crystal & symmetry & method & result & experiment \\
\hline
LiRhAl$_2$ & Fm$\bar{3}$m & PBEsol & volume 13.5 Å^3/atom & volume 13.35 Å³/atom (diffraction) \\
CsCNO & Pnma & PBEsol & formation energy from the elements -1.01 eV atom⁻¹ & - \\